DFT results

## Tl₂Sn₂S₃ in C2/m
mBEEF results
m_h* (harmonic average over directions): 0.194 m_0

## HfTa2W3 in P-3m1
PBEsol results
in-plane ρ_0 × λ (⊥ c): 6.349 10⁻¹⁶ Ω m²
ρλ along the c-axis: 7.455 10⁻¹⁶ Ω m²
Voigt-Reuss-Hill Poisson ratio ν_VRH: 0.364
speed of sound (longitudinal, polycrystalline): 4.289 km s⁻¹
transverse sound velocity v_t of the polycrystalline aggregate: 1.981 km s⁻¹
Θ_D (elastic): 258.9 K

## MgZnO₂ in P-4m2, ε_[001] = +2%, uniaxial
PBEsol+D3(BJ) results
computed band-gap energy: 1.87 eV
experiment: Mg0.5Zn0.5O (alloy): band gap 4.5 eV (film)

## WRuNi₂ in P4/mmm
HISS results
electronic DOS in a window of about ±0.2 eV centered on the Fermi energy: 0.548 states/eV per atom
Fermi-surface average of v_F: 3.659 10⁵ m/s

## Hg₂SnGeP₄ in I-4
r2SCAN+D3(BJ)-ATM results
formation energy from the elements: -0.01 eV per atom

## AlS in Fmm2
r2SCAN+D3(BJ) results
V/N: 22.0 Å^3/atom

## Ti₂VCN₂ in I4/mmm
PBEsol results
formation energy from the elements: -1.46 eV per atom

## Zn₂TiO₄ (zinc orthotitanate) in Pbam, cell parameters taken from Zn₂HfO₄
DSH results
computed smallest valence-to-conduction band gap at the same k-point: 4.765 eV
experiment: unstrained Zn2TiO4 (cubic inverse spinel, Fd-3m): optical gap 3.44 eV (direct Tauc plot, phase assigned within multiphase powder, diffuse reflectance Tauc plot)

## FeRh₂Pb in I4/mmm
HSE06 results
V/N: 15.6 Å^3/atom

## BaSrTe₂ in R3m
PET-MAD-S 1.6 (machine-learned potential) results
wavenumber of the lowest-lying optical phonon at the Brillouin zone centre (negative if imaginary): 75.00 cm-1
mean κ_lat (T = 300 K): 3.429 W/mK
κ_L perpendicular to c at 300 K: 3.163 W/mK
c-axis lattice thermal conductivity at 300 K: 3.959 W/mK
κ_l,avg (300 K, no isotope scattering): 3.492 W/mK

## CsCl-type cobalt monosilicide in Pm-3m
PBEsol results
remark: without LO-TO splitting
highest optical phonon frequency at Γ: 282 cm-1
experiment: CoSi (B20 cubic, P213): highest zone-centre phonon 423.4 cm⁻¹ (single crystal, 40 K, inelastic neutron scattering)

## Ag₆CuNiIn₄ in Cm
r²SCAN results
remark: doubtful
electronic DOS in a window of about ±0.4 eV centered on the Fermi energy: 0.318 states/eV per atom

## zinc-blende beryllium sulfide, +1% biaxial strain parallel to (111)
WC results
strain energy E_s: 1.803 meV per atom
avg. in-plane stress (+ = tension): 2.227 GPa

## MgBeGe₂P₄ in I-4
HSE06 results
V/N: 19.7 Å^3/atom

## Pb₅SnTe₆ in C2/m
GFN1-xTB (tight binding) results
V/N: 29.2 Å^3/atom

## SrCaO₄ in C2, -1.5% biaxial strain parallel to (001)
r²SCAN results
distance from strontium to the furthest atom in its first coordination sphere: 2.564 Å
out-of-plane strain normal to (001): 1.386 %